- Sc₆Ru₄FeCo (P4/mmm): AM05 electronic density of states near the Fermi level (within about 0.4 eV) 0.879 states/eV per atom, spin polarization P close to the Fermi level -21.90 %, largest atomic spin magnetic moment 1.648 μ_B
- Ag2SnSe3 (Cmc21), -1.5% biaxial strain in the (001) plane: HLE17 theoretical electronic band gap 0.40 eV; vs measured: unstrained Ag2SnSe3 (phase not stated): band gap 0.81 eV (293 K, photoelectric measurements)
- Sr₃Sb₂O₈ (R-3m), +2% biaxial strain in the (0001) plane: DFT (PBEsol) volume 16.1 A^3/atom
- Ru₂Ir₃Co (Amm2): DFT-LDA electronic density of states near the Fermi level (within about 0.2 eV) 1.087 states/eV per atom, spin polarization P close to the Fermi level 0.30 %, largest atomic spin magnetic moment 0.558 μ_B
- TaSn₂SSe₅ (P3m1), -0.75% biaxial strain in the (0001) plane: rev-vdW-DF2 electronic density of states near the Fermi level (within about 0.2 eV) 0.276 states/eV per atom, strain energy per atom 1.170 meV/atom, mean biaxial stress (tension positive) -1.047 GPa
- Gd2S3-type Y2O3 (Pnma), at 10 GPa: HSE06 hybrid DFT theoretical direct band gap 4.213 eV; vs measured: Y2O3 (Ia-3) at ambient pressure: optical gap 5.61 eV (polycrystal, Tauc analysis of the UV absorption edge)
- MnNi₆Hg (P-6m2), on the lattice of MnNi6Zn: r2SCAN meta-GGA nearest-neighbor distance averaged over all atoms 2.445 angstrom, mean Hg-site bond distance (CN = 12) 2.534 angstrom
- beta-Li3TaO4 (C2/c), +1% uniaxial strain along [001]: HSE06 hybrid DFT first-shell O bond distance (max.) 2.254 angstrom, average transverse strain -0.314 %
- Ba₄Ni (Fdd2), +2% biaxial strain in the (001) plane: GAM volume 56.2 A^3/atom
- TmMn₂Ge₂ (I4/mmm), +1.5% biaxial strain in the (110) plane: HSE03 electronic density of states near the Fermi level (within about 0.2 eV) 0.362 states/eV per atom, spin polarization P close to the Fermi level -45.94 %, largest atomic spin magnetic moment 3.696 μ_B; vs measured: unstrained TmMn2Ge2 (I4/mmm): ordered moment 6.63 μB (polycrystal, for Tm, 2 K, neutron powder diffraction)
- Ti8AgPdZn2 (I4/mmm): optB86b-vdW electronic density of states near the Fermi level (within about 0.4 eV) 0.800 states/eV per atom
- Cd2HgSSe2 (P-3m1): HSE12s theoretical electronic band gap 0.00 eV